DFT results

TiCd in P4/nmm | r2SCAN (remark: elastically unstable) | elastic tensor component C11: 177 GPa | elastic tensor component C12: 50.0 GPa | elastic tensor component C13: 60.4 GPa | elastic tensor component C33: 112 GPa | elastic tensor component C44: 52.0 GPa | elastic tensor component C66: -0.9 GPa
La₃Ir₄Ga₇ in C2/m | r2SCAN | closest Ir–Ga contact distance: 2.51 angstrom | closest La–Ir contact distance: 2.92 angstrom
LiInUSe₃ in P2₁/m | r²SCAN+rVV10 | energy above the hull (EAH): 111 meV per atom | cohesion energy: 4.21 eV atom⁻¹ | mass per unit volume: 6.01 g/cc | SOC-corrected formation energy: -1.148 eV atom⁻¹
Mo₂SeS₃ in P3m1 | GW (G0W0@r²SCAN) | computed min. direct gap: 1.55 eV | renormalisation factor Z at the valence-band maximum: 0.75 | Z_CBM: 0.74 | computed energy gap including spin-orbit interaction: 1.10 eV | computed direct gap E_g,dir with spin-orbit coupling included: 1.46 eV; vs expt.: Mo2SeS3 (alloy, P63/mmc): optical gap = 1.79 eV (1 layer, photoluminescence)